At the r²SCAN+rVV10 level, NbZn2Ga (P4/mmm) shows a ratio of the second-largest to the largest principal plasma energy of 1, a fraction of incident solar radiation absorbed by a flat surface of 52 %, a daylight transmittance at a film thickness of 200 nm of 0.00 %, a LSPR quality factor −ε′/ε″ (λ = 555 nm) of 0.00, an optical reflectivity at a wavelength of 555 nm of 44 % and a reflectivity difference ΔR between polarisations at λ = 555 nm of 3 points. According to DFT (r2SCAN), WAlSi (P3212) has a magnetization M of 0.0 Bohr magnetons per atom. According to r²SCAN+U, Mg30CdCoO32 (P4/mmm, tetragonal) has a G of 127 GPa and a Young's modulus E of 304 GPa. At the DFT (r2SCAN) level, Y3Pt (Pnma, orthorhombic) shows a magnetization M of 0.1 Bohr magnetons per atom. According to r²SCAN+rVV10, a (10-1)-oriented Ac3SnSe2 surface (C2/c, monoclinic) has an E_vac − EF of 2.9 eV. At the G₀W₀@HSE06 with spin-orbit coupling level, Sc2CO (R-3m, rhombohedral) shows an E_inv (G0W0, negative for inverted bands) of 1.14 eV and a G0W0 class margin of 1.14 eV. According to the Boltzmann equation for a metal (on r²SCAN's electron-phonon coupling, with PBEsol's spin-orbit correction), Rb3Au7 (Cmmm, orthorhombic) has a r2SCAN electron mean free path at 300 K, including any spin-orbit correction of 10.0 nm, a r2SCAN electron-phonon resistivity at 300 K, SOC-corrected where applicable of 40.76 μΩ·cm, a r2SCAN resistivity of a square wire of width 8 nm at 300 K, including any spin-orbit correction of 38.3 μΩ·cm, a Drude relaxation time at 300 K (r2SCAN, with any spin-orbit correction) of 12.2 fs, a resistivity anisotropy ρ_max/ρ_min of 4.04 and a phonon-limited electrical resistivity at 300 K in the lowest-resistivity direction of 21.94 μΩ·cm. At the hybrid DFT (HSE06) level, La2MoO6 (I-42m) shows a computed E_gap of 5.2 eV. As measured, it has a band gap of 3.65 eV (powder, absorption edge from reflection spectrum). According to DFT (r2SCAN), KMgP (P4/nmm, tetragonal) (temperature: 300, carriers: electrons, doping: 19) has a computed E_CBM − E_VBM of the bands used of 2.32 eV. According to linear response in r²SCAN, AlZr3N2 (P63/mmc) has an electron-phonon coupling constant λ of 0.47. At the DFT (r2SCAN) level, the (101) surface of ZrWMo (Imma) shows a surface energy of 3.0 J m-2. According to DFT (r2SCAN), a (130)-oriented LuGe2 surface (Cmcm, orthorhombic) has a surface energy of 1.1 J m-2. According to r²SCAN+U+rVV10, the (01-11) surface of Hg3TiS2F6 (P-3m1) has a surface energy of 0.3 J m-2. At the DFT (PBEsol) level, BaNb7O9 (P4/mmm) shows a bulk resistivity at room temperature of 34 μΩ·cm. At the r²SCAN+rVV10 level, RbScF4 (Pmmn, orthorhombic) shows a magnetization M of 0.0 Bohr magnetons per atom. According to DFT (r2SCAN), a (100)-oriented Sc2Ir3Al surface (Cmmm, orthorhombic) has an E_vac − EF of 4.4 eV. According to DFT (r2SCAN), Cu2CdSiTeS3 (Pmn21) has a ΔHf of -0.5 eV per atom. According to r²SCAN+rVV10, Sr2OI2 (Ibam, orthorhombic) has a computed E_gap of 3.6 eV. According to DFT (r2SCAN), a (11-22)-oriented Zr5Si3N surface (P6_3/mcm, hexagonal) has a surface energy of 1.9 J m-2. According to hybrid DFT (HSE06), MgCd3Se4 (P-43m, cubic) has a computed smallest direct band-gap energy Eg,dir of 1.98 eV, a crystal density of 4.98 g/cm³ and an energy above the lowest-energy combination of other phases of 3 meV/atom. At the r²SCAN+U level, Nd2MnPdO6 (P2_1/c, monoclinic) (temperature: 300) shows a relative weight of four-phonon processes in the scattering of heat-conducting phonons at 300 K (r2SCAN+U Boltzmann transport) of 4.0 % and a MFP above which phonons contribute half of κL at 300 K from the Boltzmann transport equation with r²SCAN+U of 35.0 nm. According to r²SCAN+U, quasi-harmonic to first order, Bi2FeGaO6 (P1, triclinic) has an orientation-averaged CLTE at 300 K calculated with r²SCAN+U of 2.0 ppm/°C, a r²SCAN+U average coefficient of linear thermal expansion between 300 and 1000 K of 3.1 ppm/°C, an average Grüneisen parameter at 300 K (r2SCAN+U) of 0.19 and a r2SCAN+U thermal pressure coefficient at 300 K of 0.46 MPa/K. At the r²SCAN+DMFT at 600 K with no U on the anions, paramagnetic, from the conductivity under 0.5 eV level, ZrMoN (P4/nmm, tetragonal) shows a ħω_p (DMFT, σ(ω) integrated from 0 to 0.5 eV) of 5.13 eV. According to a fit to the RPA's screening (on r²SCAN's bands), CuAl2AsSe2 (I-4m2, tetragonal) has a range-separation parameter of 1.21 Å⁻¹.